First-principles data

Crystal	Space group	Theory	Estimated Stokes shift of Ce³⁺ [eV]	Estimated width of each of Ce³⁺'s two emission bands at 300 K [meV]
alpha-BaO8P2Sn	-	an estimate of Ce³⁺'s light (r²SCAN+U ΔSCF and a learned potential's force constants)	0.10	124
LiY(CO3)2	I-42d	an estimate of Ce³⁺'s light (PBEsol ΔSCF and a learned potential's force constants)	0.54	293
CsGdS4Si	P212121	an estimate of Ce³⁺'s light (r²SCAN+U ΔSCF and a learned potential's force constants)	0.26	200
norsethite BaC2MgO6	R-3c	an estimate of Ce³⁺'s light (r²SCAN+U ΔSCF and a learned potential's force constants)	0.30	214
Ba2Nb2O7	C2/m	an estimate of Ce³⁺'s light (r²SCAN+U ΔSCF and a learned potential's force constants)	0.58	315
Hf2O9Sr2Y2	P-3c1	an estimate of Ce³⁺'s light (PBEsol ΔSCF and a learned potential's force constants)	0.32	236
B2BaGa2O7	Cmcm	an estimate of Ce³⁺'s light (r²SCAN+U ΔSCF and a learned potential's force constants)	0.09	120
Sr4Al6O12Te	I-43m	an estimate of Ce³⁺'s light (PBEsol ΔSCF and a learned potential's force constants)	0.08	116
Ba3HfO6Sr	R-3c	an estimate of Ce³⁺'s light (PBEsol ΔSCF and a learned potential's force constants)	0.26	210
BaHI	P4/nmm	an estimate of Ce³⁺'s light (r²SCAN+U ΔSCF and a learned potential's force constants)	0.57	334
Na3La9O3(BO3)8	P-62m	an estimate of Ce³⁺'s light (r²SCAN+U ΔSCF and a learned potential's force constants)	0.72	354
Ca3MgTe4	R-3m	an estimate of Ce³⁺'s light (r²SCAN+U ΔSCF and a learned potential's force constants)	0.11	126
LaP2S6Tl	P21/c	an estimate of Ce³⁺'s light (r²SCAN+U ΔSCF and a learned potential's force constants)	0.22	185
CdGdRbSe3	Cmcm	an estimate of Ce³⁺'s light (r²SCAN+U ΔSCF and a learned potential's force constants)	0.11	128
La4O9Sr3	Cc	an estimate of Ce³⁺'s light (PBEsol ΔSCF and a learned potential's force constants)	0.41	261
double perovskite O6SbSr2Y	-	an estimate of Ce³⁺'s light (r²SCAN+U ΔSCF and a learned potential's force constants)	0.31	263
monoclinic La2O5Si	-	an estimate of Ce³⁺'s light (PBEsol ΔSCF and a learned potential's force constants)	0.10	133
O3Y2	R-3	an estimate of Ce³⁺'s light (PBEsol ΔSCF and a learned potential's force constants)	0.22	200
Ba2ClF7Zn2	P21/m	an estimate of Ce³⁺'s light (PBEsol ΔSCF and a learned potential's force constants)	0.13	141
Gd2O4Sr	Pnma	an estimate of Ce³⁺'s light (PBEsol ΔSCF and a learned potential's force constants)	0.28	224